Simulation summary

| compound | space group | case | functional | remark | result | experimental value |
|---|---|---|---|---|---|---|
| tetragonal CrAl<sub>3</sub> | I4/mmm | - | r²SCAN | not the ground state | net magnetic moment 0.65 μB per atom | - |
| tetragonal TaCr<sub>8</sub> | I4/mmm | - | GGA-PBEsol | - | formation energy 0.04 eV per atom | - |
| Ag2CuGeSe2Te2 | P1 | - | HSE | - | calculated band gap 0.00 eV | - |
| tetragonal ordered CoGa<sub>0.8</sub>Al<sub>0.2</sub> | P4/mmm | ε = +1.5% along [110], all other strain components zero | GGA-PBEsol | doubtful: the average over energy may be far from the value at the Fermi level itself, and can even change the other way | density of states within about 0.2 eV of the Fermi level 0.633 states/eV per atom | - |
| monoclinic K<sub>2</sub>Ge<sub>2</sub>F<sub>4</sub>ICl | Pm | - | GGA-PBEsol | - | volume 25.2 Å³ per atom | - |
| CdZnTe2 | P-4m2 | +1% uniaxial strain along [110] | AM05 | - | hole mass (harmonic mean over directions) 0.175 m_e | - |
| triclinic C<sub>6</sub>H<sub>4</sub>F<sub>8</sub>N<sub>2</sub>O<sub>6</sub> | P-1 | uniaxially strained by -1.5% along [100] | HSE06+D3 | - | volume 10.6 Å³ per atom | unstrained C6H4F8N2O6 (P-1): volume = 11.69 Å³/atom (293 K, diffraction) |
| tetragonal MgY<sub>2</sub>Ni<sub>4</sub>Si<sub>3</sub> | P-4m2 | +1.5% biaxial strain in (110), no Poisson relaxation | r²SCAN | - | mean distance to the nearest neighbour 2.481 Å; shortest distance from Mg to its first shell of neighbours 2.455 Å; longest distance from Mg to its first shell of neighbours 2.455 Å | - |
| NaZrPO5 | C2/c | +3.6% biaxial strain in the (001) plane | DD-r2SCANH | - | calculated band gap 7.42 eV | - |
| Pt2PdNi4 | R3m | spins ferromagnetic | BEEF-vdW | - | density of states within about 0.4 eV of the Fermi level 1.409 states/eV per atom; spin polarisation near the Fermi level -57.35 %; largest spin moment on one atom 0.804 μB | - |
| trigonal ZrSn<sub>2</sub>PtS<sub>8</sub> | P3m1 | - | r2SCAN+rVV10 | - | lattice constant a 3.632 Å; lattice constant c 22.94 Å; density 4.943 g/cm³; mean distance to the nearest neighbour 2.523 Å; shortest distance from S to its first shell of neighbours 2.408 Å; longest distance from S to its first shell of neighbours 2.564 Å | - |
| rhombohedral Sc<sub>4</sub>RhCu<sub>2</sub>In | R-3m | under an applied pressure of 4 GPa | r²SCAN | - | density of states within about 0.2 eV of the Fermi level 0.590 states/eV per atom | - |